Simulation summary

rigid-ion Morse (force field) predicts that GeSiO4 in C2 (+4.5% biaxial strain in the (001) plane) has an average in-plane stress (σxx + σyy)/2 (tensile > 0) of 6.664 GPa.
rev-vdW-DF2 gives AgBiOCl2 in Cmcm, #63 a theoretical Eg (direct) of 1.130 eV.
TPSS predicts that Ti2NbGe6 in C222, #21 ((010) in-plane biaxial strain of -2%) has a mean density of states in a window of roughly ±0.2 eV centred on EF of 0.330 states/eV per atom and an average in-plane stress (σxx + σyy)/2 (tensile > 0) of -7.476 GPa.
r²SCAN gives Hf5ZrN6 in P2/m, #10 ([010] axis strained uniaxially by +0.5%) an atomic volume of 11.6 Å3/atom.
GGA-PBEsol gives SiO2 (silica) in Ima2, #46 ((001) in-plane biaxial strain of -2.4%) a theoretical VBM–CBM gap of 5.70 eV. When unstrained SiO2 (phase not stated) is measured, the band gap is 9.0 eV (300 K).
GGA-PBE predicts that CdZnSSe in Pmm2, #25 ((010) biaxial strain, ε∥ = +2%, ε⊥ = 0) has an E_strained − E_unstrained of 6.812 meV/atom and an average in-plane stress (σxx + σyy)/2 (tensile > 0) of 2.349 GPa.
r²SCAN predicts that hcp iridium (under 10 GPa) has an atomic volume of 14.0 Å3/atom. When Ir (Fm-3m) at ambient pressure is measured, the volume is 14.15 Å³/atom (diffraction).
EAM (force field) gives Fe7Co4Ni3 in Pm, #6 an atomic volume of 11.4 Å3/atom.
GGA-PBE gives Be2RuPt in P4/mmm, #123 (under 8 GPa) an atomic volume of 10.8 Å3/atom.
r²SCAN predicts that NaLiAl2O4 in C2/m, #12 has a theoretical VBM–CBM gap of 6.55 eV.
MACE-MPA-0 (machine-learned potential) gives Cd2InAl3O8 in Cm, #8 ((001) in-plane biaxial strain of +4.5%) an atomic volume of 12.3 Å3/atom.
PET-OMat-S (machine-learned potential) gives Hg2Zn2S3Se in P3m1, #156 a compression modulus of 54 GPa.